Calculated properties

| crystal | symmetry | functional | B0 [GPa] | observed |
|---|---|---|---|---|
| α-germanium telluride | R3m | vdW-DF3-opt2, Reuss's bound, as under hydrostatic pressure | 35 | bulk modulus 36.7 GPa (resonant ultrasound spectroscopy at room temperature) |